{"formula": "Zr4FeNi", "sg": "I422, No. 97", "xc": "r²SCAN", "ρ_calc [g/cm³]": 7.09, "energy relative to competing phases [meV atom⁻¹]": 72, "E_coh per atom [eV atom⁻¹]": 5.48, "total DOS at the Fermi energy [per eV per atom]": 1.06}
{"formula": "TlCa2AsTe4", "sg": "Cm, No. 8", "xc": "r²SCAN", "ρ_calc [g/cm³]": 5.57, "energy relative to competing phases [meV atom⁻¹]": 28, "E_coh per atom [eV atom⁻¹]": 3.28}
{"formula": "CoSnO3", "sg": "R-3, No. 148", "xc": "r²SCAN", "computed band gap [eV]": 0.9}
{"formula": "CaGeOsO5", "sg": "C2/c, No. 15", "xc": "r²SCAN", "E_f [eV atom⁻¹]": -1.9}
{"formula": "EuB4O7", "sg": "C2, No. 5", "xc": "r²SCAN", "ρ_calc [g/cm³]": 5.02, "energy relative to competing phases [meV atom⁻¹]": 10, "E_coh per atom [eV atom⁻¹]": 6.68}
{"formula": "MnFeO3", "sg": "P-1, No. 2", "xc": "r2SCAN+U", "E_f [eV atom⁻¹]": -1.8}
{"formula": "Bi2Si2O7", "sg": "C2/m, No. 12", "xc": "r²SCAN", "volume per atom [A^3/atom]": 14}
{"formula": "KMn(SeO4)2", "sg": "P-1, No. 2", "xc": "r²SCAN", "ρ_calc [g/cm³]": 3.56, "energy relative to competing phases [meV atom⁻¹]": 30, "E_coh per atom [eV atom⁻¹]": 3.88}
{"formula": "BaSbCl", "sg": "Pnma, No. 62", "xc": "HSEsol", "computed minimum direct energy gap [eV]": 0.36, "ρ_calc [g/cm³]": 5.35, "energy relative to competing phases [meV atom⁻¹]": -11}
{"formula": "HfBe2C2", "sg": "P-3m1, No. 164", "xc": "r²SCAN", "magnetic moment [μ_B/atom]": 0.0}
{"formula": "MgVICl3", "sg": "P2/m, No. 10", "xc": "r2SCAN+U", "largest atom-resolved magnetic moment [μ_B]": 2.40, "μ0M [T]": 0.00, "energy by which FM order is favored over the best competing order [meV per magnetic atom]": -115}
{"formula": "Cs3AlO3", "sg": "C2/m, No. 12", "xc": "r²SCAN", "computed band gap [eV]": 3.2}
{"formula": "NaBiO3", "sg": "Pnma, No. 62", "xc": "r²SCAN", "shear modulus of elasticity [GPa]": 68.9, "elastic modulus [GPa]": 169}
{"formula": "NbReO4Cl4", "sg": "Cm, No. 8", "xc": "r2SCAN+rVV10", "computed difference between the minimum direct gap and the fundamental band gap of the freestanding monolayer [eV]": 0.01, "ionisation energy of a free-standing layer [eV]": 8.35, "vacuum potential step across an isolated monolayer [eV]": 0.00, "computed bulk-to-monolayer band-gap widening [eV]": 0.17, "net sheet magnetisation of a free-standing layer [μB per nm²]": 0}
{"formula": "CsNaMn2As2", "sg": "P4/nmm", "xc": "r2SCAN+rVV10", "computed band gap [eV]": 0.0}
{"formula": "ReSeS", "sg": "F-43m, No. 216", "experiment": "ReSeS (alloy, P-1): optical gap 1.39 eV (exciton peak in optical absorption)", "xc": "DD-r2SCANH with spin-orbit coupling", "computed band gap [eV]": 0.9}
{"formula": "Mg3NiS4", "sg": "Pm-3m, No. 221", "xc": "r2SCANh", "E_f [eV atom⁻¹]": -1.4}
{"formula": "Th(PO4)Br", "sg": "P2_1/c, No. 14", "xc": "r2SCAN+rVV10", "shear modulus of elasticity [GPa]": 37.5, "elastic modulus [GPa]": 96.4}
{"formula": "ScP5", "sg": "P2_1/m, No. 11", "xc": "r²SCAN", "ρ_calc [g/cm³]": 2.95, "E_coh per atom [eV atom⁻¹]": 4.03}
{"formula": "Fe5(OH)2F8", "sg": "Cm, No. 8", "xc": "r2SCAN+U", "computed minimum direct energy gap [eV]": 2.73}
{"formula": "rhodochrosite (MnCO3)", "sg": "R-3c, No. 167", "experiment": "formation enthalpy -894.1 kJ/mol (298 K)", "xc": "r²SCAN", "E_f [eV atom⁻¹]": -1.7}
{"formula": "PaUTc2", "sg": "Fm-3m, No. 225", "xc": "GGA-PBE", "volume per atom [A^3/atom]": 20}
{"formula": "CsNbF6", "sg": "R-3, No. 148", "xc": "r2SCAN0", "computed band gap [eV]": 9.1}
{"formula": "BeAl2S4", "sg": "I-42m, No. 121", "xc": "r²SCAN", "ρ_calc [g/cm³]": 2.36, "energy relative to competing phases [meV atom⁻¹]": -12, "E_coh per atom [eV atom⁻¹]": 4.51}
{"formula": "Br", "sg": "Cmcm, No. 63", "xc": "r2SCAN+rVV10", "E_f [eV atom⁻¹]": 0.0}
{"formula": "Ho2S3", "sg": "R-3c, No. 167", "xc": "r2SCAN+rVV10", "volume per atom [A^3/atom]": 25}
{"formula": "V2CoH6", "sg": "Immm, No. 71", "xc": "r²SCAN", "volume per atom [A^3/atom]": 6}
{"formula": "Cs5Cu4O9", "sg": "Imm2, No. 44", "xc": "r²SCAN", "remark": "the magnetic order is undecided", "magnetic moment [μ_B/atom]": 0.1}
{"formula": "NdPtCuGe2", "sg": "P4/nmm, No. 129", "xc": "GGA-PBE", "volume per atom [A^3/atom]": 19}
{"formula": "NaBeF3", "sg": "P2_13, No. 198", "xc": "HSE", "computed minimum direct energy gap [eV]": 9.14}
{"formula": "LuCuIn", "sg": "P-62m", "xc": "r²SCAN", "magnetic moment [μ_B/atom]": 0.0}
{"formula": "TiVF6", "sg": "Fm-3m, No. 225", "case": "element: Ti", "xc": "PBEsol+U+V", "average U value from linear response theory [eV]": 5.64, "average metal–ligand intersite Hubbard V from linear response [eV]": 1.45, "d-state share of the valence band edge calculated with PBEsol+U+V [%]": 79}